Benchmark for Pb2HgCrO6 (P-1)

Volume. Calculations give 16.82 Å³/atom with DFT (r2SCAN), 16.35 Å³/atom with r2SCAN+rVV10 and 18.68 Å³/atom with DFT (PBE). In the lab it is 16.56 Å³/atom (293 K, diffraction).